{"compound": "ordered Ta0.2Nb0.8C", "space_group": "R-3m, No. 166", "method": "DFT (r2SCAN)", "net magnetic moment μ [μB per atom]": 0.00}
{"compound": "Ti4AlBi2", "space_group": "I4/mcm, No. 140", "method": "DFT (PBEsol)", "volume per atom [Å³/atom]": 19.5}
{"compound": "NbSb7F40", "space_group": "P-1, No. 2", "system": "(-111) surface", "method": "r2SCAN+rVV10", "surface energy γ [J/m2]": 0.13}
{"compound": "ordered Mg0.2Cd0.8O", "space_group": "I-4, No. 82", "method": "DD-r2SCANH with spin-orbit coupling", "calculated band gap [eV]": 2.07}
{"compound": "Pd13S2", "space_group": "P-1, No. 2", "system": "(103) surface", "method": "RPBE", "surface energy γ [J/m2]": 0.81}
{"compound": "MoGe2", "space_group": "P6_222, No. 180", "system": "non-spin-polarized", "method": "DFT (r2SCAN)", "volume per atom [Å³/atom]": 15.0, "experimental value": "MoGe2 (Pnma): volume = 15.65 Å³/atom (diffraction)"}
{"compound": "SrPdSi", "space_group": "P63/mmc", "system": "(10-12) surface", "method": "DFT (r2SCAN)", "surface energy γ [J/m2]": 0.83}
{"compound": "Hf3TiO8", "space_group": "I-42m", "method": "hybrid DFT (HSE06)", "volume per atom [Å³/atom]": 10.9}
{"compound": "YSi3", "space_group": "I4/mmm, No. 139", "method": "DFT (r2SCAN)", "theoretical density [g cm⁻³]": 4.07, "energy above the convex hull of competing phases [meV per atom]": 161, "cohesive energy per atom [eV atom⁻¹]": 4.85, "density of states at the Fermi level [per eV per atom]": 0.34}
{"compound": "Hf2ZrN4", "space_group": "Cmcm, No. 63", "method": "hybrid DFT (HSE06)", "calculated smallest valence-to-conduction band separation at the same k-point [eV]": 1.01, "theoretical density [g cm⁻³]": 10.03, "energy above the convex hull of competing phases [meV per atom]": 7}
{"compound": "TiFeB3", "space_group": "Cmcm, No. 63", "system": "(010) surface", "method": "RPBE", "O adsorption energy (RPBE) [eV]": -0.16}
{"compound": "Cu3InO6", "space_group": "R-3m", "method": "DFT (r2SCAN)", "volume per atom [Å³/atom]": 14.9}